Task: estimate the LDA result for a (11-20)-oriented surface of rhombohedral Li2Si (lithium silicide) [R-3m] (8.6 Å thick film).
Answer: work function 3.42 eV

Q: What does PBEsol give for a Nb substitutional on Ti (NbTi) (next to 2 Ag, 4 Cu and 8 Ti) in tetragonal Ti-Ag-Cu compound Ti2AgCu [P4mm] (1/16 substitution)?
A: The lattice constant a is 3.163 Å, the lattice constant c is 6.067 Å, the mean distance from the doped site to its 14 nearest neighbours is 2.890 Å and the change in volume per atom is 0.387 %.

Experiment gives Al0.5In0.5N (alloy, wurtzite, P63mc) an optical gap of 2.56 eV (film, sputtered on sapphire, degenerate n-type 10^20-10^21 cm-3, Burstein-Moss shifted).
Task: estimate the HSE06@PBE result for orthorhombic InAlN2 (indium aluminum nitride) [Pmc2_1].
Answer: calculated band gap 2.62 eV

Task: estimate the r²SCAN+rVV10 result for orthorhombic TiV2WO10 (titanium vanadium tungsten oxide) [Pmn2_1].
Answer: formation energy -2.50 eV/atom

Task: estimate the PBEsol result for monoclinic Bi2Sb2SeSTe4 [Cm].
Answer: formation energy -0.21 eV/atom

Q: What does PBE give for monoclinic CoNiGeSi [P2_1]?
A: The formation energy is -0.32 eV/atom.

Q: What does PBE+D3(BJ) give for Nb substituting for W (site 2 of 4) in W4Se5Te3 [P3m1] (1 in 12) (remark: doubtful: the moment doesn't fit the electron count, so bands are partly filled on this k-mesh)?
A: The net spin moment of the cell is 0.500 μB and the largest spin moment on one atom is 0.085 μB.

As measured, Mo2S3Se (alloy, P63/mmc) has an optical gap of 1.79 eV (1 layer, photoluminescence).
Q: What does HSE06@PBE give for a neutral Se monovacancy (VSe) in trigonal Mo2S3Se [P-3m1] (36 atoms/cell)?
A: The calculated widest gap near the Fermi level is 0.825 eV and the calculated gap between filled and empty levels is 0.825 eV.

Q: What does PBE give for the (11-20) surface of Ge3C [R3m] (3.6 Å film) (remark: doubtful: it includes the strain energy of another functional's geometry)?
A: The surface energy is 0.43 J/m2.

Task: estimate the MACE-MPA-0 (machine-learned potential) result for a (10-10)-oriented surface of hexagonal InGaBiI (indium gallium bismuth iodide) [P6_3mc] (13.2 Å thick film).
Answer: surface energy 0.06 J/m2

Q: What does PET-OMat-S (machine-learned potential) give for a neutral Pd monovacancy (VPd) (site 1 of 2) in orthorhombic Mn-Pd compound MnPd2 [Pnma] (Mn-rich limit, 24-atom supercell)?
A: The formation energy is 1.18 eV.

Task: estimate the optB88-vdW result for a 2D sheet of trigonal ZrSeTe [P3m1] (layer count 1).
Answer: density of states within about 0.2 eV of the Fermi level 0.250 states/eV per atom

Q: What does PET-OMat-S (machine-learned potential) give for a neutral C interstitial in rock-salt ZrN [Fm-3m] (32-atom cell, Zr-rich)?
A: The formation energy is 4.15 eV.

Q: What does PBEsol give for neutral H at an interstitial site (H_i) in L10 PtFe (32 atoms/cell) (remark: not the ground state)?
A: The density of states within about 0.4 eV of the Fermi level is 1.057 states/eV per atom, the net spin moment of the cell is 0.000 μB and the largest spin moment on one atom is 2.807 μB.

Task: estimate the PBEsol result for orthorhombic Cd2Hg2ZnS5 (cadmium mercury zinc sulfide) [Imm2].
Answer: formation energy -0.47 eV/atom

Q: What does PBE give for orthorhombic Ca2Ti2O5S [Amm2]?
A: The density is 3.330 g/cm³, the mean distance to the nearest neighbour is 2.008 Å, the lattice constant a is 3.634 Å, the lattice constant b is 8.626 Å, the lattice constant c is 9.163 Å and the mean distance from Ca to its 4 nearest neighbours is 2.425 Å.

Task: estimate the PBEsol result for monoclinic TaNb3Se8 (tantalum niobium selenide) [P2/m].
Answer: density of states within about 0.4 eV of the Fermi level 0.643 states/eV per atom

Q: What does LDA give for a (100)-cut slab of InSb (indium antimonide) (approx. thickness 12 Å, P instead of the outermost Sb)?
A: The density of states within about 0.2 eV of the Fermi level is 0.508 states/eV per atom.

Task: estimate the PET-OMAD-S (machine-learned potential) result for monoclinic Zr3Ti2VC6 (zirconium titanium vanadium carbide) [C2/m].
Answer: formation energy -0.81 eV/atom

When Pd (fcc, Fm-3m) is measured, the mean surface energy is 2.1 J/m².
Q: What does PET-MAD-S 1.6 (machine-learned potential) give for a (110)-oriented surface of face-centered cubic Pd (4.1 Å thick film)?
A: The surface energy is 1.88 J/m2.

Task: estimate the LDA result for a neutral Te monovacancy (VTe) in a sheet of HfTe2 (hafnium telluride) (36 atoms/cell).
Answer: work function 4.85 eV

Task: estimate the PET-OMat-S (machine-learned potential) result for Sb substituting for Se in a sheet of GeSe (1 in 18).
Answer: substitution energy 1.31 eV

In experiments on ZnSe (cubic, F-43m), the electron affinity is 4.09 eV.
Task: estimate the PBE result for a (11-20)-oriented surface of wurtzite ZnSe [P6_3mc] (4.0 Å thick film).
Answer: electron affinity 3.33 eV

Task: estimate the EAM (force field) result for a (100)-oriented surface of tetragonal Fe-Ni compound FeNi2 [I4/mmm] (6.3 Å thick film).
Answer: surface energy 2.06 J/m2